Computed values

Compound  Symmetry  System  Theory  Remark  Highest zone-center phonon [cm-1]  experimental value
KNa2Au3P2  R-3m  +3% shear strain between [1-100] and [0001]  PET-MAD-S 1.6 (machine-learned potential)  without LO-TO splitting  341  -
Cd3HgS2Te2  P3m1  at 6 GPa  DFT-HSE06  without LO-TO splitting  311  -
RbNaZn2P2  P4mm  -  PET-MAD-S 1.6 (machine-learned potential)  without LO-TO splitting  298  -
TaCr2SiC4  P3m1  at 4.5 GPa  DFT-PBEsol  without LO-TO splitting  763  -
Ba3Ca3Bi2SbH3  R32  at 8 GPa  HSE03  without LO-TO splitting  1168  -
LaYPtRh  Amm2  -  DFT-PBEsol  without LO-TO splitting  148  -
Y2Sc2AlN5  Immm  -  PET-OMAD-S (machine-learned potential)  without LO-TO splitting  683  -
ZrTe2S6  C2/m  -  HSE06+D3(BJ)  without LO-TO splitting  328  -
Sc2CdGa  Fm-3m  -  DFT-PBEsol  without LO-TO splitting  217  -
stannite-type Cu2ZnGeSe4  -  -  SG4  without LO-TO splitting  264  -
Cs5F4I  C2/m  -  DFT-HSE06  without LO-TO splitting  201  -
AgAlSe2O8  C2/m  -  DFT-PBEsol  without LO-TO splitting  927  -
LaRh2Zn3  P6/mmm  -1% uniaxial strain along [1-100]  DFT-PBEsol  without LO-TO splitting  246  -
CuIn2AsSe2  I-4m2  +3% biaxial strain in the (001) plane  MACE-MPA-0 (machine-learned potential)  without LO-TO splitting  212  -
Ti4TaV3Mn2  Amm2  +3% uniaxial strain along [100], other dimensions held  DFT-r2SCAN  without LO-TO splitting  311  -
Lu2AsBi  R-3m  +1.2% biaxial strain in the (0001) plane  DFT-r2SCAN  without LO-TO splitting  162  -
Mg3CdTe4  P-43m  -1% uniaxial strain along [111]  DFT-r2SCAN  without LO-TO splitting  272  -
CsCuC2  P42/mmc  -  DFT-r2SCAN  without LO-TO splitting  1985  highest zone-centre phonon = 1945 cm⁻¹ (powder, Raman)
RuCoAl2  Cmmm  -  MACE-MPA-0 (machine-learned potential)  without LO-TO splitting  391  -
LiZn2AlS4  I-42m  -  PET-MAD-S 1.6+D3(BJ) (machine-learned potential)  without LO-TO splitting  438  -
Cu2HgZrSe2Te2  Fmm2  +2% biaxial strain in the (100) plane, other dimensions held  DFT-PBEsol  without LO-TO splitting  243  -
CuAgHgSnSe2Te2  C2  -0.8% biaxial strain in the (010) plane  DFT-PBEsol  without LO-TO splitting  203  -
Na3AgI3Br  Pm-3m  -  SevenNet-0 (machine-learned potential)  without LO-TO splitting  135  -
CsKH4N2  Pm  -  DFT-PBEsol  without LO-TO splitting  3361  -
Ca2Rh3Cd  R-3m  on the lattice of Ca2Rh3Zn  DFT-r2SCAN  without LO-TO splitting  311  -
Ti4MoWAl6  C2/m  +1.6% uniaxial strain along [010]  DFT-r2SCAN  without LO-TO splitting  365  -
Y3Fe2Cd  P4/mmm  on the lattice of Y3Fe2Zn  PET-OMat-S (machine-learned potential)  without LO-TO splitting  199  -
AgF  P63/mmc  -1.2% biaxial strain in the (0001) plane  PET-OMat-S (machine-learned potential)  without LO-TO splitting  296  -
CsIBr2  R-3m  -  DFT-HSE06  without LO-TO splitting  167  -
Ni5Al  Cmmm  -  EAM (force field)  without LO-TO splitting  368  -
CaPdNiP2  I-4m2  +2.4% uniaxial strain along [001]  DFT-HSE06  without LO-TO splitting  402  -
BaNiCu2  R-3m  -  SevenNet-0 (machine-learned potential)  without LO-TO splitting  227  -